DFT results

- sodium cadmium iridium hydride (NaCdIrH6) (F-43m, No. 216): r²SCAN (remark: without LO-TO splitting) highest zone-center phonon 2140 cm-1
- strontium tin gallium silicide (Sr2SnGaSi) (Pm, No. 6): r²SCAN (remark: without LO-TO splitting) highest zone-center phonon 347 cm-1
- BaCaHP (P63mc, No. 186): GGA-PBEsol (remark: without LO-TO splitting) highest zone-center phonon 805 cm-1
- Rh2ZnIn intermetallic (P4/mmm, No. 123), +2% (110) biaxial strain: HSE (remark: without LO-TO splitting) highest zone-center phonon 207 cm-1
- Cd3Mg2SeTe4 (I-4m2, No. 119), at 4 GPa: GGA-PBEsol (remark: without LO-TO splitting) highest zone-center phonon 302 cm-1
- Fe3Rh intermetallic (Pm-3m, No. 221): r²SCAN (remark: not the ground state; without LO-TO splitting) highest zone-center phonon 290 cm-1
- Sn3Si5GeC3 (Cm), +3% biaxial strain in the (001) plane, other dimensions held: PET-OMAD-S (machine-learned potential) (remark: without LO-TO splitting) highest zone-center phonon 690 cm-1
- tantalum silicide (Ta2Si) (I4/mcm, No. 140), +1.2% (110) biaxial strain: r²SCAN (remark: without LO-TO splitting) highest zone-center phonon 423 cm-1
- scandium yttrium aluminum nitride (ScY2AlN4) (P2/m, No. 10): GGA-PBEsol (remark: without LO-TO splitting) highest zone-center phonon 637 cm-1
- ZrTaAg intermetallic (P4/nmm, No. 129): HSE (remark: without LO-TO splitting) highest zone-center phonon 195 cm-1
- D022 Pd3Ta, under uniaxial strain of +3.6% in the [100] direction: PET-MAD-S 1.6 (machine-learned potential) (remark: without LO-TO splitting) highest zone-center phonon 206 cm-1
- defect chalcopyrite Ga2MnSe4, -3.6% (001) biaxial strain: HSE (remark: without LO-TO splitting) highest zone-center phonon 261 cm-1 [expt.: unstrained Ga2MnSe4 (I-4): highest zone-centre phonon = 255.3 cm⁻¹ (single crystal, 295 K, polarised Raman)]
- Hg4Se5TeZn2 (P3m1, No. 156), +1% (10-10) biaxial strain: PET-MAD-S 1.6 (machine-learned potential) (remark: without LO-TO splitting) highest zone-center phonon 215 cm-1
- cristobalite-type NOP (I212121, No. 24): r²SCAN (remark: without LO-TO splitting) highest zone-center phonon 1293 cm-1
- AgAu5Zn2 (I4/mmm): GGA-PBEsol (remark: without LO-TO splitting) highest zone-center phonon 187 cm-1
- Sc2Ru4ZnGa intermetallic (P4/mmm, No. 123): MACE-MPA-0 (machine-learned potential) (remark: without LO-TO splitting) highest zone-center phonon 225 cm-1
- lithium barium calcium antimonide (Li2BaCaSb2) (P-3m1, No. 164): PET-OMAD-S+D3(BJ) (machine-learned potential) (remark: without LO-TO splitting) highest zone-center phonon 385 cm-1
- Cu3KSSe (P3m1, No. 156): PET-OMAD-S (machine-learned potential) (remark: without LO-TO splitting) highest zone-center phonon 411 cm-1
- magnesium indium sulfide (MgIn2S4) (P-42m, No. 111): r²SCAN (remark: without LO-TO splitting) highest zone-center phonon 344 cm-1
- barium calcium sulfide (Ba4CaS5) (R-3m, No. 166): r²SCAN (remark: without LO-TO splitting) highest zone-center phonon 275 cm-1
- TaWGe2 (Pm): PET-OMat-S (machine-learned potential) (remark: without LO-TO splitting) highest zone-center phonon 262 cm-1
- CuSn4 intermetallic (Ccce, No. 68), +2% strain along [010], no Poisson relaxation: r²SCAN (remark: without LO-TO splitting) highest zone-center phonon 143 cm-1
- gallium oxide (Ga2O3) (Pnma, No. 62): r²SCAN (remark: without LO-TO splitting) highest zone-center phonon 802 cm-1 [expt.: Ga2O3 (monoclinic beta, C2/m): highest zone-centre phonon = 766.9 cm⁻¹ (single crystal, 293 K, polarized micro-Raman)]
- Cd2Hg2SeTe3 (P3m1, No. 156): Stillinger-Weber (force field) (remark: without LO-TO splitting) highest zone-center phonon 204 cm-1